Computed values

crystal; symmetry; case; functional; remark; result; measured
Ru3Al2Si; Cmmm; -; r2SCAN meta-GGA; -; "lattice parameter a 4.185 Å; b-axis lattice constant 12.51 Å; unit-cell parameter c 2.951 Å; D_calc 8.281 g/cc; average nearest-neighbor distance 2.524 Å"; -
Na3Li3TePo2; Imm2; +1.5% uniaxial strain along [001]; r2SCAN meta-GGA; -; "lattice parameter a 4.982 Å; b-axis lattice constant 14.93 Å; unit-cell parameter c 7.177 Å; D_calc 3.951 g/cc; average nearest-neighbor distance 3.041 Å; shortest bond length from Na to its first coordination sphere 3.033 Å"; -
Zr2AuAl2; P4/mbm; -; r2SCAN meta-GGA; -; "lattice parameter a 6.592 Å; unit-cell parameter c 4.323 Å; D_calc 7.660 g/cc; average nearest-neighbor distance 2.672 Å"; -
Ag2Al2Se2TeS; P1; -; r2SCAN meta-GGA; -; "lattice parameter a 5.926 Å; b-axis lattice constant 6.150 Å; unit-cell parameter c 6.883 Å; D_calc 4.862 g/cc; average nearest-neighbor distance 2.421 Å; shortest bond length from S to its first coordination sphere 2.276 Å"; -
Pt2SSe3; Cm; at 6 GPa; r2SCAN+D3(BJ); -; "lattice parameter a 11.29 Å; b-axis lattice constant 3.674 Å; unit-cell parameter c 6.357 Å; D_calc 10.04 g/cc; average nearest-neighbor distance 2.440 Å; shortest bond length from Pt to its first coordination sphere 2.392 Å"; -
Cd3S2Se; Cmc2_1; -; r2SCAN meta-GGA; -; "lattice parameter a 12.67 Å; b-axis lattice constant 7.309 Å; unit-cell parameter c 6.867 Å; D_calc 5.017 g/cc; average nearest-neighbor distance 2.564 Å; average distance from Se to its 4 nearest neighbors 2.653 Å"; -
Pt7Cu; Fm-3m; -; r2SCAN meta-GGA; -; "lattice parameter a 7.806 Å; D_calc 19.96 g/cc; average nearest-neighbor distance 2.760 Å"; a = 7.789 Å (diffraction), density 19.958 g/cm³ (kitagohaite, Ca7Ge type, calculated from X-ray cell)
AuAl; Pnma; -; DFT (PBEsol); -; "lattice parameter a 6.170 Å; b-axis lattice constant 3.520 Å; unit-cell parameter c 6.272 Å; D_calc 10.92 g/cc; average nearest-neighbor distance 2.591 Å"; AuAl (distorted MnP (B31) type, P21/m): density 11 g/cm³ (X-ray density, Guinier X-ray diffraction)
LaYMo2N6; Amm2; -2.25% biaxial strain in the (010) plane; r2SCAN meta-GGA; -; "lattice parameter a 6.023 Å; b-axis lattice constant 3.550 Å; unit-cell parameter c 13.10 Å; D_calc 5.973 g/cc; average nearest-neighbor distance 1.955 Å; shortest bond length from Y to its first coordination sphere 2.408 Å"; -
Cd2Hg2SeTe3; P3m1; -; r2SCAN meta-GGA; -; "lattice parameter a 4.573 Å; unit-cell parameter c 14.98 Å; D_calc 6.660 g/cc; average nearest-neighbor distance 2.778 Å"; -
chalcopyrite cadmium silicon arsenide; I-42d; -; r2SCAN meta-GGA; -; "lattice parameter a 5.920 Å; unit-cell parameter c 10.94 Å; D_calc 5.029 g/cc; average nearest-neighbor distance 2.437 Å; average distance from Si to its 4 nearest neighbors 2.366 Å"; a = 5.884, c = 10.882 Å (chalcopyrite, 298 K), density 5.12 g/cm³ (chalcopyrite, 298 K, X-ray)
Ga3AlB3N7; R3m; at p = 4 GPa; r2SCAN meta-GGA; -; "lattice parameter a 2.910 Å; unit-cell parameter c 50.28 Å; D_calc 4.954 g/cc; average nearest-neighbor distance 1.678 Å; shortest bond length from Al to its first coordination sphere 1.823 Å; distance from Al to its farthest first-shell neighbor 1.827 Å"; -
CaWO4; I41/a; -; HSE06 hybrid DFT; -; "lattice parameter a 5.262 Å; unit-cell parameter c 11.41 Å; D_calc 6.055 g/cc; average nearest-neighbor distance 1.893 Å; shortest bond length from O to its first coordination sphere 1.780 Å; distance from O to its farthest first-shell neighbor 1.780 Å"; a = 5.242, c = 11.372 Å (scheelite, 298 K, X-ray diffraction), density 6.062 g/cm³ (293 K)
delafossite YCuO2; R-3m; +2.4% biaxial strain in the (0001) plane; DFT (PBEsol); -; "lattice parameter a 3.596 Å; unit-cell parameter c 16.67 Å; D_calc 4.922 g/cc; average nearest-neighbor distance 1.926 Å; shortest bond length from Cu to its first coordination sphere 1.803 Å; distance from Cu to its farthest first-shell neighbor 1.803 Å"; unstrained YCuO2 (3-layer polytype, R-3m): a = 3.53, c = 17.13 Å (powder)
CaLaPdCu; Amm2; -; r2SCAN meta-GGA; -; "lattice parameter a 4.407 Å; b-axis lattice constant 4.051 Å; unit-cell parameter c 10.99 Å; D_calc 5.909 g/cc; average nearest-neighbor distance 2.888 Å"; -
zinc-blende aluminum arsenide; F-43m; -; r2SCAN meta-GGA; -; "lattice parameter a 5.677 Å; D_calc 3.700 g/cc; average nearest-neighbor distance 2.458 Å; shortest bond length from As to its first coordination sphere 2.458 Å; distance from As to its farthest first-shell neighbor 2.458 Å"; a = 5.661 Å (zincblende, 298 K), density 3.7 g/cm³ (zincblende, 298 K)
SrAg5; F-43m; -; r2SCAN meta-GGA; -; "lattice parameter a 7.941 Å; D_calc 8.317 g/cc; average nearest-neighbor distance 2.958 Å; average distance from Ag to its 6 nearest neighbors 2.904 Å"; SrAg5 (hexagonal, P6/mmm): density 8.16 g/cm³
Rb2PdF3Cl; Amm2; -; HSE06 hybrid DFT; -; "lattice parameter a 3.867 Å; b-axis lattice constant 10.01 Å; unit-cell parameter c 8.509 Å; D_calc 3.727 g/cc; average nearest-neighbor distance 2.280 Å; shortest bond length from Rb to its first coordination sphere 2.898 Å"; -
H3BOF4; P-1; -; r2SCAN+D3(BJ); doubtful: two programs disagree under rVV10; lattice parameter a 4.456 Å; a = 4.758, b = 6.047, c = 6.352 Å (on the paper's own axes)
Nb2Pd3; Immm; -; r2SCAN meta-GGA; -; "lattice parameter a 2.792 Å; b-axis lattice constant 3.996 Å; unit-cell parameter c 14.21 Å; D_calc 10.58 g/cc; average nearest-neighbor distance 2.771 Å; shortest bond length from Nb to its first coordination sphere 2.766 Å"; -
LaCoH6; R-3m; -0.5% biaxial strain in the (0001) plane; r2SCAN meta-GGA; -; "lattice parameter a 4.513 Å; unit-cell parameter c 11.40 Å; D_calc 5.053 g/cc; average nearest-neighbor distance 1.638 Å; shortest bond length from H to its first coordination sphere 1.515 Å; distance from H to its farthest first-shell neighbor 1.515 Å"; -
CsRb2At3; P-3m1; -; r2SCAN meta-GGA; -; "lattice parameter a 5.441 Å; unit-cell parameter c 13.37 Å; D_calc 4.522 g/cc; average nearest-neighbor distance 3.828 Å; shortest bond length from Cs to its first coordination sphere 3.951 Å; distance from Cs to its farthest first-shell neighbor 3.951 Å"; -
TiMoSe4; P-6m2; -; r2SCAN+rVV10; -; "lattice parameter a 3.390 Å; unit-cell parameter c 12.91 Å; D_calc 5.940 g/cc; average nearest-neighbor distance 2.544 Å"; -
Tl3H2Cl; Immm; at p = 1.5 GPa; DFT (PBEsol); doubtful; "lattice parameter a 3.428 Å; unit-cell parameter c 12.02 Å; average nearest-neighbor distance 2.462 Å"; -
AgTlI2; I4/mcm; -; HSE06 hybrid DFT; -; "lattice parameter a 8.486 Å; unit-cell parameter c 7.818 Å; D_calc 6.678 g/cc; average nearest-neighbor distance 3.090 Å; shortest bond length from Tl to its first coordination sphere 3.685 Å; distance from Tl to its farthest first-shell neighbor 4.243 Å"; a = 8.34, c = 7.66 Å (diffraction)
Pb3SnS4; Amm2; -0.8% biaxial strain parallel to (001); r2SCAN+rVV10; -; "lattice parameter a 8.338 Å; b-axis lattice constant 4.080 Å; unit-cell parameter c 11.75 Å; D_calc 7.218 g/cc; average nearest-neighbor distance 2.665 Å; shortest bond length from Pb to its first coordination sphere 2.674 Å"; -
ordered Mg0.6Zn0.4O; C2/m; +1.5% biaxial strain parallel to (010); HSE06 hybrid DFT; -; "lattice parameter a 10.08 Å; b-axis lattice constant 2.970 Å; unit-cell parameter c 7.435 Å; D_calc 4.867 g/cc; average nearest-neighbor distance 2.119 Å; shortest bond length from Mg to its first coordination sphere 2.111 Å"; -
BeAt2; C2/c; -; r2SCAN+D3(BJ); -; "lattice parameter a 8.759 Å; b-axis lattice constant 11.65 Å; unit-cell parameter c 6.181 Å; D_calc 6.371 g/cc; average nearest-neighbor distance 2.521 Å; average distance from Be to its 4 nearest neighbors 2.521 Å"; -
CsKLiP; R3m; -; HSE06 hybrid DFT; -; "lattice parameter a 4.713 Å; D_calc 2.295 g/cc; average nearest-neighbor distance 3.038 Å"; -
Hg2Cd3S4Se; R3m; +1% biaxial strain parallel to (0001); r2SCAN meta-GGA; -; "lattice parameter a 4.251 Å; unit-cell parameter c 50.99 Å; D_calc 5.905 g/cc; average nearest-neighbor distance 2.573 Å; shortest bond length from Hg to its first coordination sphere 2.565 Å; distance from Hg to its farthest first-shell neighbor 2.644 Å"; -
Sr2HfS4; Pbam; [010] axis strained uniaxially by -0.5%; r2SCAN meta-GGA; -; "lattice parameter a 7.352 Å; b-axis lattice constant 11.88 Å; unit-cell parameter c 3.997 Å; D_calc 4.584 g/cc; average nearest-neighbor distance 2.659 Å; shortest bond length from S to its first coordination sphere 2.502 Å"; -
ordered Cd0.75Zn0.25S; P-43m; -; r2SCAN meta-GGA; -; "lattice parameter a 5.756 Å; D_calc 4.621 g/cc; average nearest-neighbor distance 2.425 Å; shortest bond length from Zn to its first coordination sphere 2.355 Å; distance from Zn to its farthest first-shell neighbor 2.355 Å"; -